First-principles data

Compound & Symmetry & Case & Functional & Remark & Result & expt. \\
\hline
barium monoferrite (BaFe$_2$S$_4$) & #87 & -2% [100] uniaxial strain & LDA & - & highest spin magnetic moment among all atomic sites 2.532 Bohr magnetons & - \\
NaCu2NiF7 & C2/c & - & r²SCAN & - & highest spin magnetic moment among all atomic sites 1.730 Bohr magnetons & - \\
CdMnTe$_2$ & #8 & - & PBEsol & - & highest spin magnetic moment among all atomic sites 4.007 Bohr magnetons & - \\
VAsCl & - & sheet & PBE & - & highest spin magnetic moment among all atomic sites 0.813 Bohr magnetons & - \\
CoBiO$_4$ & #74 & - & r²SCAN & - & highest spin magnetic moment among all atomic sites 0.000 Bohr magnetons & - \\
KNa$_2$CrO$_3$ & #136 & - & r²SCAN & - & highest spin magnetic moment among all atomic sites 2.810 Bohr magnetons & - \\
V$_9$Ga$_2$Sn & #47 & - & PBE & - & highest spin magnetic moment among all atomic sites 0.010 Bohr magnetons & - \\
CrPS$_4$ & #12 & (001) in-plane biaxial strain of -2.25% & HSE06 & - & highest spin magnetic moment among all atomic sites 2.788 Bohr magnetons & CrPS4 (C2/m): ordered moment = 2.8 μB (for Cr, give or take 0.1, at 3 K, by neutron diffraction, on a powder) \\
Lu$_2$Eu$_2$Ni$_2$C$_5$ & #25 & - & PBE+U & - & highest spin magnetic moment among all atomic sites 6.660 Bohr magnetons & - \\
CuBr2 & - & sheet & r2SCAN+rVV10 & doubtful: it relaxed to a cell whose proportions differ from the given one's by over 8% & highest spin magnetic moment among all atomic sites 0.503 Bohr magnetons & - \\
BiFeO$_3$ & #161 & (10$\bar{1}$0) in-plane biaxial strain of +2%, no out-of-plane cell relaxation & HSEsol & - & highest spin magnetic moment among all atomic sites 3.978 Bohr magnetons & unstrained BiFeO3 (R3c): ordered moment = 3.8 μB (for Fe, approximate) \\
SrFe$_2$OS$_2$ & #59 & - & LDA & - & highest spin magnetic moment among all atomic sites 2.771 Bohr magnetons & ordered moment = 3.31 μB (for Fe, 10 K, neutron powder diffraction) \\
EuCuP & #194 & in the BaCuP lattice & LDA & - & highest spin magnetic moment among all atomic sites 6.595 Bohr magnetons & - \\
Cd$_4$NiO$_5$ & #166 & - & PBE+U & - & highest spin magnetic moment among all atomic sites 1.780 Bohr magnetons & - \\
Rb$_2$MnF$_4$ & #139 & (001) in-plane biaxial strain of +1.5%, no out-of-plane cell relaxation & PBEsol & - & highest spin magnetic moment among all atomic sites 4.494 Bohr magnetons; strain energy 1.536 meV per atom; avg. in-plane stress (+ = tension) 1.354 GPa & - \\
CuCrHfSe4 & P2/m & +2% uniaxial strain along [001] & PBEsol & - & highest spin magnetic moment among all atomic sites 2.810 Bohr magnetons; strain energy 1.751 meV per atom; uniaxial stress σ (positive in tension) 1.479 GPa & - \\
IrMn & #123 & -1.5% [110] uniaxial strain & LDA & doubtful & highest spin magnetic moment among all atomic sites 0.721 Bohr magnetons & - \\
Li3Fe4NiO8 & C2/m & - & r²SCAN & - & highest spin magnetic moment among all atomic sites 4.040 Bohr magnetons & - \\
Sr2FeNbO6 & P4/mmm & - & HSE06 & - & highest spin magnetic moment among all atomic sites 4.242 Bohr magnetons & - \\
Mg$_2$Cr$_3$CoO$_8$ & #12 & - & PBE+U & - & highest spin magnetic moment among all atomic sites 2.940 Bohr magnetons & - \\
SrCu$_2$B$_2$O$_6$ & #140 & - & PBE & not the ground state; doubtful & highest spin magnetic moment among all atomic sites 0.322 Bohr magnetons & - \\
CuCrO$_2$ & #12 & - & optB86b-vdW & - & highest spin magnetic moment among all atomic sites 2.760 Bohr magnetons & CuCrO2 (R-3m): ordered moment = 2.8 μB (for Cr, give or take 0.2, the largest moment of an elliptical helix, at 5 K, by neutron diffraction, on a single crystal) \\
EuRu4P2 & P42/mnm & - & PBE+U & - & highest spin magnetic moment among all atomic sites 6.610 Bohr magnetons & - \\
Cs2GdAgCl6 & Fm-3m & - & PBE+U & - & highest spin magnetic moment among all atomic sites 6.850 Bohr magnetons & - \\
CdVO$_3$ & #62 & - & PBE+U & - & highest spin magnetic moment among all atomic sites 1.040 Bohr magnetons & - \\
RbZnCoF6 & Imma & - & r²SCAN & - & highest spin magnetic moment among all atomic sites 3.210 Bohr magnetons & - \\
TaVSe$_5$ & #107 & at a pressure of 2 GPa & revPBE & doubtful & highest spin magnetic moment among all atomic sites 0.180 Bohr magnetons & - \\
Mn$_6$SbFeO$_{12}$ & #8 & - & PBE+U & - & highest spin magnetic moment among all atomic sites 4.300 Bohr magnetons & - \\
K$_6$MnO$_4$ & #186 & opposite spins on successive (0001) layers & PBEsol & - & highest spin magnetic moment among all atomic sites 3.581 Bohr magnetons; ΔE vs. FM start -2.88 meV per Mn atom & - \\
Zn$_2$FeO$_3$F & #167 & - & PBE+U & - & highest spin magnetic moment among all atomic sites 4.170 Bohr magnetons & - \\
Na$_2$MnCl$_4$ & #55 & +3% [001] uniaxial strain & LDA+U & - & highest spin magnetic moment among all atomic sites 4.590 Bohr magnetons & - \\
BiMn$_6$CoO$_{12}$ & #1 & - & r²SCAN & - & highest spin magnetic moment among all atomic sites 3.900 Bohr magnetons & - \\